MS-PBEl gives the (001) facet of HfSeTe (space group No. 216) (10.9 Å slab) an electron affinity (EA) of 4.99 eV. DFT-LDA predicts that a 2D sheet of GaSF (space group No. 160) (4-layer stack) (remark: doubtful) has an E_vac − E_F of 3.35 eV. HSE06 hybrid DFT predicts that the (110) facet of Ti2Nb2CN3 (space group No. 123) (8.6 Å slab) has a calculated bandgap of 0.00 eV. r2SCAN meta-GGA predicts that a substitutional Li impurity at the Sn site in intermetallic AuSnBi (space group No. 156) (site fraction 1/9) has an a-axis lattice constant of 4.161 Å, a lattice constant c of 5.279 Å, an average nearest-neighbor distance at the 3-coordinate dopant site of 2.757 Å and a change in average atomic volume of -2.690 %. r2SCAN meta-GGA gives the (010) facet of intermetallic V5Ru6Zn (space group No. 65) (12.6 Å slab) a nearest-neighbor distance averaged over all atoms of 2.513 Å, a slab thickness d between the centres of the outermost atoms of 10.79 Å and a min. internuclear distance of 2.402 Å. r2SCAN meta-GGA gives neutral antisite Rh on the Ni sublattice in intermetallic LaNiRhSn2 (space group No. 129) (30-atom simulation cell) a DOS near E_F (about ±0.4 eV) of 0.520 states/eV per atom. DFT (PBEsol) gives a neutral Zr vacancy defect in zirconium niobium nitride (ZrNb2N3) (space group No. 155) (48-atom simulation cell) a DOS near E_F (about ±0.4 eV) of 0.330 states/eV per atom. DD-PBE0 gives a substitutional Mo impurity at the vanadium site in magnesium vanadium oxide (MgVO3) (space group No. 63) (site fraction 1/6) a calculated energy gap between occupied and unoccupied states of 3.121 eV, a net magnetic moment of the simulation cell (spin only) of 5 μB and a maximum spin magnetic moment on a single atom of 0.802 μB. HSE06 hybrid DFT gives the (010) facet of niobium cobalt germanide (NbCoGe) (space group No. 62) (5.6 Å slab) (remark: doubtful: it includes the strain energy of another functional's geometry) a γ_surf of 2.86 J/m2. DFT (PBEsol) predicts that a neutral Ga vacancy defect in intermetallic Zr2Ga (space group No. 194) (Ga-rich environment, 36 atoms per supercell) has an energy of formation of 3.54 eV. DFT (PBEsol) gives Cd3ZnS2Se2 (space group Amm2) an a-axis lattice constant of 3.927 Å, a b of 10.54 Å, a lattice constant c of 8.203 Å, a crystallographic density D_x of 6.112 g cm⁻³, a nearest-neighbor distance averaged over all atoms of 2.488 Å and a min. internuclear distance of 2.426 Å. DFT (PBEsol) gives the (11-20) surface of CoAs2O6 (space group P-31m) (9.6 Å film) (remark: not the ground state) an electron affinity (EA) of 5.92 eV. PET-OMAD-S (machine-learned potential) gives intermetallic HfAgCuIn (space group No. 216) a polycrystalline longitudinal elastic wave velocity v_l of 3.827 km/s, an isotropic aggregate V_S of 1.706 km/s and a θ_D from elastic constants of 221.7 K. mBEEF gives the (11-20) facet of InB3N4 (space group No. 156) (6.9 Å slab) an electron affinity (EA) of 4.63 eV. HSE12 gives the (001) surface of MgS (space group P42/mnm) (10.2 Å film) (remark: doubtful: it includes the strain energy of another functional's geometry) a γ_surf of 0.66 J/m2. HSE03 predicts that the (010) surface of Rb2Pd3S4 (space group Fddd) (10.7 Å film) has a calculated bandgap of 0.00 eV. HSE12s predicts that magnesium nickel silicide (MgNi2Si2) (space group No. 139) has a calculated bandgap of 0.00 eV. PBEsol+DMFT predicts that a substitutional Cd impurity at the Sn site (site 1 of 3) in intermetallic CaNb6Sn6 (space group No. 191) (site fraction 1/12) has a largest long-lived d-shell local moment in the paramagnetic state of 0.149 μB and a highest instantaneous on-site magnetic moment of the d electrons of 1.760 μB. Experimentally, VCo2Ga (Fm-3m) has a saturation moment per atom of 0.48 μB. DFT (PBEsol) gives full-Heusler VCo2Ga a magnetization M of 0.50 μB per atom. HSE06 hybrid DFT predicts that the (10-10) surface of Ni3Cu5In4 (space group P-3m1) (11.1 Å film) (remark: doubtful: it includes the strain energy of another functional's geometry) has a γ_surf of 1.32 J/m2. PET-MAD-S 1.6 (machine-learned potential) gives intermetallic Mg7Pt2Au2 (space group No. 44) a G_H of 28.40 GPa, a Young's modulus E in the Hill approximation of 75.27 GPa and a VRH Poisson's ratio of 0.325. optB88-vdW predicts that a (101) film of ZrTiAg (about 10 Å thick, with Au for the outermost Ag) has an E_vac − E_F of 3.70 eV. r2SCAN meta-GGA gives the (110) facet of intermetallic VW (space group No. 129) (8.7 Å slab) an E_vac − E_F of 4.91 eV. PBEsol+DMFT gives Zr2TiCo3Cu6 (space group Fmmm) a largest long-lived d-shell local moment in the paramagnetic state of 0.084 μB, a highest instantaneous on-site magnetic moment of the d electrons of 1.634 μB and a quasiparticle mass enhancement 1/Z of 1.129.